Simulation summary

PBEsol run on orthorhombic O3SrZn2 (Immm) finished: volume = 12.2 Å^3/atom
PBEsol run on InAlO3 (R-3) finished: Debye characteristic temperature from elastic data = 589.8 K
vdW-DF run on tetragonal CuGa2LiSe4 (I-4) (remark: without LO-TO splitting) finished: top zone-centre optical mode = 360 1/cm
r2SCAN+D3(BJ)-ATM run on trigonal La4O9Sc2 (P-3m1) finished: volume = 14.6 Å^3/atom
PBEsol run on tetragonal ordered PbS0.5Te0.5 (I-42d) finished: theoretical E_g (direct) = 0.482 eV
r²SCAN run on rhombohedral FeNi2Te3 (R-3c) finished: volume = 19.1 Å^3/atom
HSE06@PBE run on hexagonal CFKO3Sr (P-6m2), (0001) biaxial strain, ε = -2% finished: theoretical bandgap energy = 6.02 eV; vs measured: unstrained CFKO3Sr (P-6m2): optical gap = 6.36 eV (single crystal, UV transmission cut-off wavelength)
rVV10 run on monoclinic ordered ReS1.25Se0.75 (Cm) finished: volume = 19.5 Å^3/atom
r2SCAN+D3(BJ) run on Sb4Se3 (Pnma), at 2 GPa (remark: without LO-TO splitting) finished: top zone-centre optical mode = 220 1/cm
PBEsol run on orthorhombic Al2GaN3 (Immm) (remark: without LO-TO splitting) finished: top zone-centre optical mode = 645 1/cm
r2SCAN+rVV10 run on tetragonal Al5Ir4W (P4/mmm) finished: D(E) averaged from about 0.2 eV below to about 0.2 eV above E_F = 0.381 states/eV per atom
r2SCAN+D3(BJ)-ATM run on Ba2AlTaO6 (Fm-3m), at 4 GPa finished: ε(0) = 20.7
PBEsol run on Ti2HgI2Br2 (C2/m) finished: Hill shear modulus = 10.30 GPa, polycrystalline Young's modulus (Hill) = 25.26 GPa, maximum zone-centre phonon frequency ω_max of the modelled cell = 302.4 1/cm, excess enthalpy over a mechanical mixture of C2/m Ti2HgBr4 and C2/m Ti2HgI4 = 8.572 meV/atom, isotropic Poisson ratio (VRH) = 0.226, isotropic aggregate V_P = 2.234 km/s
PBEsol run on tetragonal Cs4HITe (I4mm) finished: formation enthalpy = -0.98 eV/atom
r²SCAN run on rhombohedral AlAs3Ga4N2 (R3m), (0001) biaxial strain, ε = -0.5% finished: minimum optical phonon frequency ω_min at the Γ point (imaginary modes negative) = 49.76 1/cm
PBEsol run on tetragonal NiRuSc2 (P4/mmm), under an applied pressure of 20 GPa finished: volume = 13.9 Å^3/atom